DFT results

titanium molybdenum nitride (TiMo3N2) [Imm2, No. 44], (001) in-plane biaxial strain of +2%; DFT (PBE); density of states within about 0.2 eV of the Fermi level 0.436 states/eV per atom; energy relative to the unstrained cell 15.61 meV/atom; mean in-plane stress, positive in tension 10.05 GPa
ZrHfS2Se2 [P-3m1, No. 164]; vdW-DF; volume 26 Å³ per atom
tantalum niobium carbide (Ta5NbC6) [Pmmm, No. 47]; DFT (PBE); formation energy -0.7 eV per atom
tantalum vanadium selenide (TaVSe5) [Pm, No. 6]; PET-OMAD-S (machine-learned potential) (remark: without LO-TO splitting); highest zone-center phonon frequency 397 cm⁻¹
GeSb2STe3, sheet; DFT (PBEsol); lattice constant a 4.100 Å; mean distance to the nearest neighbour 2.874 Å; height between the outermost atoms 10.43 Å; shortest distance from Ge to its first shell of neighbours 2.775 Å; longest distance from Ge to its first shell of neighbours 2.775 Å
zinc silicon nitride [R3m, No. 160], at the lattice parameters of ZnGeN2; DFT-LDA; mean distance to the nearest neighbour 1.806 Å; mean distance from the Si site to its 4 nearest neighbours 1.862 Å
HInO2 [Pa-3, No. 205]; DFT (PBE); theoretical smallest direct gap 1.766 eV [observed: HInO2 (Pmn21): optical gap = 3.7 eV (at an unstated temperature, by diffuse reflectance, on a powder)]
In3P2As [P3m1, No. 156]; HSE06+D3(BJ); theoretical smallest direct gap 1.019 eV
silver sulfide [Pn-3m, No. 224]; HSE06@PBE; theoretical smallest direct gap 2.766 eV [observed: Ag2S (monoclinic, P21/c): band gap = 1.0 eV]
zirconium tantalum carbide (ZrTaC2) [R-3m, No. 166]; DFT (PBE); volume 12 Å³ per atom
intermetallic NiSn4 [Ccce, No. 68]; DFT (PBEsol); volume 22 Å³ per atom
BST50 [Cm, No. 8], (001) in-plane biaxial strain of +2%; DFT (PBEsol); energy relative to the unstrained cell 5.082 meV/atom; mean in-plane stress, positive in tension 3.344 GPa
titanium molybdenum nitride (TiMoN2) [Pmm2, No. 25]; DFT (PBEsol) (remark: without LO-TO splitting); highest zone-center phonon frequency 629 cm⁻¹
Y3Si2Br [P-3m1, No. 164]; PET-OMAD-S (machine-learned potential); bulk modulus 44 GPa
metatelluric acid [P212121, No. 19], (001) in-plane biaxial strain of -2.25%; r2SCAN+D3(BJ); theoretical band gap 2.4 eV
Sb2In2Se3Te3 [Pm, No. 6]; r2SCAN+D3(BJ); density of states within about 0.4 eV of the Fermi level 0.178 states/eV per atom